Calculated properties

| Formula | Symmetry | System | Theory | Remark | Result | lab value |
|---|---|---|---|---|---|---|
| La2PtO4 | I4/mmm | - | r²SCAN | - | volume 15 Å³/atom | - |
| C10H6Cl2N2S2 | P-1 | at 2 GPa | MGGAC | - | electron effective mass 0.95 m_e | - |
| Ba3ZrTiRuO9 | Amm2 | - | MACE-MPA-0 (machine-learned potential) | - | formation energy -2.8 eV/atom | - |
| NbW7 | P4/mmm | at 12 GPa | HSE06 | - | volume 15 Å³/atom | - |
| Ga2AlB2As5 | Imm2 | - | MACE-MPA-0 (machine-learned potential) | - | elastic Debye temperature 337.1 K | - |
| Li6PSe5Cl | F-43m | - | PBEsol | - | electron effective mass 0.30 m_e | - |
| Ce2Co2PbGeH2 | P4mm | - | SevenNet-l3i5 (machine-learned potential) | - | bulk modulus 69 GPa | - |
| CoIrPt4 | Cmmm | - | PBEsol | - | density of states within about 0.2 eV of the Fermi level 1.133 states/eV per atom; spin polarisation near the Fermi level -18.16 %; largest spin moment on one atom 1.936 μB; magnetocrystalline anisotropy (positive for an easy axis) -0.759 meV/atom; magnetocrystalline anisotropy per volume (positive for an easy axis) -8.558 MJ/m³; orbital moment of the most magnetic element 0.025 μB | - |
| MnAu6Ag2 | C2/m | ε_biax = +2.4% in the (100) plane | r²SCAN | - | density of states within about 0.2 eV of the Fermi level 0.285 states/eV per atom; spin polarisation near the Fermi level 0.94 %; largest spin moment on one atom 4.420 μB; energy relative to the unstrained cell 9.622 meV/atom; mean in-plane stress, positive in tension 3.740 GPa | - |
| Sc5In4Ge | P4/mmm | - | PET-OMAD-S (machine-learned potential) | - | elastic constant C44 44.12 GPa; Poisson's ratio (Hill average) 0.276; longitudinal speed of sound in a polycrystal 4.492 km/s; transverse speed of sound in a polycrystal 2.500 km/s; elastic Debye temperature 301.3 K | - |
| PdCu4 | P42/m | ε_biax = -2.4% in the (001) plane | r²SCAN | - | lattice constant a 5.698 Å; lattice constant c 7.447 Å; density 9.908 g/cm³; mean distance to the nearest neighbour 2.517 Å; shortest distance from Pd to its first shell of neighbours 2.552 Å; longest distance from Pd to its first shell of neighbours 2.675 Å | unstrained PdCu4 (P42/m): a = 5.826, c = 7.328 Å (diffraction) |
| In3AlSn4 | Cmmm | - | r²SCAN | - | volume 26 Å³/atom | - |
| Sr2CaBr6 | C2/m | uniaxially strained by +1.5% along [001], zero transverse strain | rev-vdW-DF2 | - | energy relative to the unstrained cell 0.844 meV/atom; uniaxial stress, positive in tension 0.529 GPa | - |
| Fe4Pt4Ni | I4/mmm | at 4 GPa | HSE06 | - | magnetic moment 1.7 μB/atom | - |
| RbHgNO3Cl2 | P63/mmc | - | SevenNet-l3i5 (machine-learned potential) | - | volume 22 Å³/atom | - |
| Ba2TiSnO6 | Pmm2 | - | RPA@r2SCAN | - | formation energy -2.9 eV/atom | - |
| Zr2IrSi2 | Immm | - | r²SCAN | - | volume 17 Å³/atom | - |
| Fe2MnNi | Fm-3m | - | HSE06 | - | formation energy 0.1 eV/atom | - |
| Rb2KCu3Bi2 | R-3m | - | PBEsol | - | bulk modulus 19 GPa | - |
| NbWCN | Pm | ε_biax = -1% in the (001) plane | r²SCAN | - | volume 13 Å³/atom | - |
| C8H6N2O2Se4 | P-1 | ε_biax = +0.8% in the (100) plane | r2SCAN+D3(BJ) | doubtful | electron effective mass 0.73 m_e | - |
| TiNi2Sb | Fm-3m | - | PBEsol | - | formation energy -0.4 eV/atom | - |
| Ta2O5 | P-1 | - | r2SCAN+D3(BJ) | doubtful: a label or description may not fit the structure that was computed | volume 13 Å³/atom | Ta2O5 (Pmmm): volume 12.73 Å³/atom (diffraction) |
| WNbO4 | I41md | - | LDA | - | density of states within about 0.4 eV of the Fermi level 0.334 states/eV per atom | - |
| LiGaMn2O6 | R3 | no spin | r²SCAN | - | lattice constant a 4.885 Å; lattice constant c 12.90 Å; density 5.279 g/cm³; mean distance to the nearest neighbour 1.845 Å | - |
| B5SbAs4 | R3m | - | r²SCAN | - | theoretical band gap 0.8 eV | - |
| Ag2LiSbSe4 | I-42m | - | r²SCAN | - | volume 27 Å³/atom | - |
| CsUF6 | R-3 | - | PBEsol | - | volume 19 Å³/atom | volume 19.58 Å³/atom (diffraction) |
| CdGa4P4S | R3m | ε_biax = -0.75% in the (10-10) plane | r²SCAN | - | energy relative to the unstrained cell 1.416 meV/atom; mean in-plane stress, positive in tension -1.330 GPa | - |
| Cu4Zr2Te5S | Cm | ε_biax = +4.5% in the (001) plane | r2SCAN0 | - | theoretical smallest direct gap 1.983 eV | - |
| W3MoO12 | Pmm2 | - | r²SCAN | - | longest distance from Mo to its first shell of neighbours 1.894 Å | - |
| Ca2InGaN2 | P4mm | - | HSE06 | - | density of states within about 0.2 eV of the Fermi level 0.108 states/eV per atom | - |